DFT results

formula	symmetry	method	result	experimental value
AuSiAs	C2	r2SCAN	refractive index n for polarisation along θ = 55° from z, φ = 0° from x 3.544; refractive index nb (E ∥ b) 4.727; refractive index n for polarisation along θ = 35° from z, φ = 180° from x 4.743	-
Ca10V6O25	P-6	r2SCAN	refractive index n⊥ for polarisation normal to c 1.839; refractive index for polarisation parallel to the c-axis 1.824	-
Ba2Ge5Si3O18	P-6	r2SCAN	refractive index n⊥ for polarisation normal to c 1.721; refractive index for polarisation parallel to the c-axis 1.704	-
beta-copper(I) tetraiodomercurate(II)	-	r2SCAN and r2SCAN+rVV10	refractive index n⊥ for polarisation normal to c 2.532; refractive index for polarisation parallel to the c-axis 2.569	Cu2HgI4 (I-42m): refractive index 2.168 (film, at 1064 nm)
Sr2AlSbS5	Cmc2_1	r2SCAN	n (E ∥ a) 2.630; refractive index nb (E ∥ b) 2.383; refractive index for polarisation parallel to the c-axis 2.363	-
HfZrRh2Sb2	R3m	r2SCAN	refractive index n⊥ for polarisation normal to c 3.854; refractive index for polarisation parallel to the c-axis 3.851	-
In2SnSe5	P1	r2SCAN	refractive index n for polarisation along θ = 65° from z, φ = 96° from x 2.334; refractive index n for polarisation along θ = 32° from z, φ = −124° from x 2.620; refractive index n for polarisation along θ = 72° from z, φ = −3° from x 2.753	-
wurtzite aluminum antimonide	P6_3mc	r2SCAN	refractive index n⊥ for polarisation normal to c 3.139; refractive index for polarisation parallel to the c-axis 3.208	AlSb (F-43m): refractive index 3.4 (approximate), refractive index 3.3 (at 2000 nm, 300 K, transmission and reflectance)
Sr4SbPO	I4mm	r2SCAN	refractive index n⊥ for polarisation normal to c 2.612; refractive index for polarisation parallel to the c-axis 2.547	-
C9H6N12S4Zn4	R3m	r2SCAN	refractive index n⊥ for polarisation normal to c 1.851; refractive index for polarisation parallel to the c-axis 1.651	-
CuAu-ordered InGaP2	-	r2SCAN	refractive index n⊥ for polarisation normal to c 3.103; refractive index for polarisation parallel to the c-axis 3.118	-
lutetium scandate	P6_3cm	r2SCAN	refractive index n⊥ for polarisation normal to c 1.992; refractive index for polarisation parallel to the c-axis 2.052	-
Mg4CdS5	I-4m2	r2SCAN	refractive index n⊥ for polarisation normal to c 2.016; refractive index for polarisation parallel to the c-axis 2.008	-
AgCuAl2Te4	I-42m	r2SCAN and r2SCAN+rVV10	refractive index n⊥ for polarisation normal to c 2.835; refractive index for polarisation parallel to the c-axis 2.904	-
LiBeSb	P63mc	r2SCAN	refractive index n⊥ for polarisation normal to c 3.382; refractive index for polarisation parallel to the c-axis 3.507	-
Cd2BeO3	Cmc21	r2SCAN	n (E ∥ a) 2.117; refractive index nb (E ∥ b) 2.121; refractive index for polarisation parallel to the c-axis 2.144	-